Cu$_5$Zn$_4$Al (P4/m); DFT-r2SCAN; current spin polarization (I$_{maj}$ − I$_{min}$)/(I$_{maj}$ + I$_{min}$): 0.00 %; smallest principal value of the plasma frequency tensor: 8.04 eV; maximum plasma frequency over all directions: 8.36 eV; ρλ product: 9.1 10⁻¹⁶ Ω m²; minimum ρλ over the transport axes: 9.0 10⁻¹⁶ Ω m²; resistivity × electron MFP, worst axis: 9.4 10⁻¹⁶ Ω m²
YSiF (P4/nmm); DFT-r2SCAN; E$_{form}$: -2.10 eV/atom
ZnHf$_2$Zr$_3$Ta$_2$O$_{16}$ (P1); DFT-r2SCAN; average volume per atom: 11.0 Å³ per atom
GaSeCl (Pmn21); HSE06+D3; E$_{form}$: -1.00 eV/atom
CaDy$_2$Ta$_2$WN$_6$(011) (Pnma); DFT-r2SCAN; surface energy: 1.58 J/m2
BaSi$_2$PN$_5$ (P2$_1$2$_1$2$_1$); DFT-HSE06; calculated direct band gap: 5.21 eV
BiCuS$_2$ (Pnma), temperature: 600, bands: hse06, carriers: electrons, doping: 19; AMSET without the carriers' screening of phonons (r2SCAN's bands fitted to HSE06's, with spin-orbit coupling); AMSET-calculated electron mobility μ$_e$ at 600 K: 10 cm² V⁻¹ s⁻¹; AMSET electron mobility along the second-best axis at 600 K: 7 cm² V⁻¹ s⁻¹; fraction of electron scattering due to polar phonons in the pure crystal at 600 K: 91 %; inverse electron lifetime due to polar phonons in the impurity-free crystal at 600 K: 167.3 per ps; electron drift mobility μ computed using AMSET at a carrier density of 10¹⁹ cm⁻³ and 600 K: 10 cm² V⁻¹ s⁻¹; electrical conductivity at an electron concentration of 10¹⁹ cm⁻³ and 600 K (AMSET): 15 S/cm
Ni$_3$Ga$_4$Ge$_4$ (P$\bar{4}$3m); DFT-r2SCAN; total magnetic moment per atom: 0.00 Bohr magnetons per atom
Sr$_2$ZnF$_2$ (I4/mmm); DFT-r2SCAN; average volume per atom: 22.8 Å³ per atom
Mg3BeS4 (I-42m); DFT-r2SCAN; electronic contribution to the dielectric constant from r2SCAN: 4.05
TiGe$_7$O$_{16}$ (Cmmm); PBEsol with ACBN0's U's; average p-shell U value of the most electronegative anion from the ACBN0 functional: 8.6 eV
ScOI (Pmmn); r2SCAN+rVV10; shear modulus of elasticity: 25 GPa; Young's modulus E: 61 GPa
CdZn2Sb3 (P21/c); DFT-r2SCAN; E$_{form}$: -0.07 eV/atom
MgBr$_2$·6H$_2$O(021) (C2/m); r2SCAN+rVV10 (remark: perhaps lowered by a distortion); surface energy: 0.23 J/m2
Ca$_3$Ga$_4$C$_6$ (P6/mmm); DFT-r2SCAN; density: 3.75 g/cm3; formation energy with respect to competing phases: -2 meV per atom; atomisation energy per atom: 5.23 eV/atom; total DOS at the Fermi energy: 0.22 per eV per atom
Nb$_6$InSb(100) (Pm$\bar{3}$); DFT-r2SCAN; work function Φ: 4.05 eV
Ni$_5$Al$_6$O$_{14}$ (C2/m); Boltzmann equation in r2SCAN (remark: without scattering by spins); lattice thermal conductivity anisotropy ratio κ$_{max}$/κ$_{min}$ at 300 K (BTE, r2SCAN): 2.22; lattice thermal conductivity along the least conductive direction at 300 K (BTE, r2SCAN): 9.46 W m-1 K-1; directionally averaged lattice contribution to the thermal conductivity at 300 K (DFT, r2SCAN): 14.8 W m-1 K-1
CuInTe2 (I-42d), temperature: 300; Boltzmann equation in PET-MAD, on a structure that the potential relaxed and DFT didn't; coherence (tunnelling) conductivity normalised to total κ$_L$ at 300 K (BTE, MLIP force constants): 1.62 %; relative contribution of four-phonon processes to the scattering of heat-carrying modes at 300 K, from the Boltzmann transport equation with a machine-learned potential: 19.4 %; phonon mean free path at which the normalized cumulative κ$_L$ reaches 0.5 (BTE with an MLFF, T = 300 K): 136.5 nm; κ$_{ph}$(300 K) along a from Boltzmann transport with a machine-learned force field: 8.66 W m-1 K-1; b-axis lattice thermal conductivity at 300 K (machine-learned interatomic potential, phonon BTE): 8.66 W m-1 K-1; κ$_L$ along c at 300 K (MLIP-BTE): 8.26 W m-1 K-1; vs expt.: thermal conductivity 4.9 W/(m K) (chalcopyrite, 300 K), thermal conductivity 5.64 W/(m K) (polycrystal, 295 K, less the electrons' part, laser flash)
Ba3Ga2Ge4 (P-62m); anisotropic Eliashberg theory in r2SCAN; anisotropic Eliashberg T$_c$ (r2SCAN): 0.9 K
MgAuZn(110) (P4/nmm); DFT-r2SCAN; work function Φ: 4.14 eV
SrLaAlO4 (P21/c), (101) surface; DFT-r2SCAN; surface energy: 1.10 J/m2
tetragonal WSi2 (I4/mmm); r2SCAN, at 300 K with vibrations; mean atomic volume at T = 300 K (r²SCAN, lattice vibrations included): 13.52 Å³ per atom; vs expt.: volume 13.48 Å³/atom (diffraction)
Rb$_3$K$_3$BaHfNb$_6$O$_{21}$ (P1); DFT-r2SCAN; density: 5.57 g/cm3; formation energy with respect to competing phases: 13 meV per atom; atomisation energy per atom: 6.06 eV/atom
half-Heusler ScPtBi; DFT-r2SCAN; density: 10.92 g/cm3; atomisation energy per atom: 5.05 eV/atom; total DOS at the Fermi energy: 0.008 per eV per atom
Be2GeO4 (I-42d); DD-r2SCANH with spin-orbit coupling; calculated energy gap: 7.81 eV
ZnGa$_2$Te$_2$Se$_2$ (C2); r2SCAN, static, by perturbation theory; static Kurtz–Perry effective NLO coefficient d$_{KP}$: 55.85 pm/V; largest zero-frequency second-harmonic coefficient d for co-polarized fields: 90.25 pm/V
trifluorosulfonium tetrafluoroborate (P23); r2SCAN+rVV10; shear modulus of elasticity: 3 GPa; Young's modulus E: 7 GPa
pyrochlore Lu$_2$Mn$_2$O$_7$, temperature: 300; r2SCAN+U (remark: without scattering by spins); maximum directional κ$_L$ at 300 K from the r2SCAN+U phonon Boltzmann transport equation: 4.47 W m-1 K-1; average κ$_L$ at 300 K without isotope scattering (r2SCAN+U, phonon BTE): 4.47 W m-1 K-1; κ$_{ph}$,a (300 K, r2SCAN+U BTE): 4.47 W m-1 K-1; lattice contribution to the thermal conductivity along b at 300 K (Peierls–Boltzmann equation, r2SCAN with a Hubbard U correction): 4.47 W m-1 K-1; κ$_L$ along c at 300 K (r2SCAN+U, phonon BTE): 4.47 W m-1 K-1
Cs$_2$SnBr$_2$F$_4$ (I4/mmm); DFT-r2SCAN; total magnetic moment per atom: 0.00 Bohr magnetons per atom
CuTiO3 (Cm); r2SCAN+U; calculated direct band gap: 1.02 eV
CuPd$_3$O$_4$ (P2/m); r2SCAN+U; maximum on-site magnetic moment: 0.66 μB; μ$_{0M}$: 0.00 T; abs((N_↑ − N_↓)/(N_↑ + N_↓)) at E$_F$: 0.00 %; FM stabilisation energy against the most favourable competing order: -37 meV per magnetic atom
CuSn$_2$SbTe$_3$Se (R3m); DFT-r2SCAN; average volume per atom: 29.0 Å³ per atom